We ran DFT (PBE) on LaRu2Si2 [I4/mmm] and found that its V/N is 18.1 A^3/atom. We ran PET-MAD-S 1.6 (machine-learned potential) on Ga3ZrIr4 [#229] (remark: without LO-TO splitting) and found that its highest Γ-point phonon frequency is 251 cm-1. When ZnK6Te4 [#186] (+1% biaxial strain in the (0001) plane) is calculated with HSE06@PBE, the computed direct band gap is 2.222 eV. We ran DFT (PBE) on LiAgO [R3m] and found that its E_f is -0.81 eV atom⁻¹. We ran PET-OMat-S (machine-learned potential) on CrNaSe2 [#166] and found that its V/N is 21.1 A^3/atom. Measurements on it find a volume of 20.50 Å³/atom (300 K, diffraction). We ran DFT (PBEsol) on a freestanding sheet of Ga2SeS and found that its computed electronic band gap is 2.32 eV. We ran PET-OMat-S (machine-learned potential) on Ca2BaSb2 [#164] and found that its C44 is 22.02 GPa. We ran DFT-LDA on HgIr4Mn2Ge [#166] (+3% biaxial strain in the (0001) plane, other dimensions held) and found that its density of states within about 0.2 eV of the Fermi energy is 0.651 states/eV per atom, its near-EF spin polarization is 84.20 % and its highest spin magnetic moment among all atomic sites is 3.413 μB. When copper(I) orthovanadate [#121] is calculated with DFT (PBE) (remark: doubtful: the gap is so narrow that the bands may be crossed or inverted), the computed electronic band gap is 0.13 eV. Experimentally, Cu3VO4 (I-42m) has an optical gap of 1.17 eV (roughly, at an unstated temperature, by diffuse reflectance, on a powder). When a freestanding sheet of GeSb2STe3 (+1.6% uniaxial strain along a shortest lattice vector) is calculated with rVV10, the computed electronic band gap is 0.15 eV. When Zr2ScKO6 [#38] is calculated with PET-OMat-S (machine-learned potential), the V/N is 14.4 A^3/atom. When OsHfSi [#189] (-2.4% uniaxial strain along [11-20]) is calculated with DFT (r2SCAN), the strain-induced change in total energy is 9.360 meV per atom and the uniaxial tensile stress (negative in compression) is -8.026 GPa.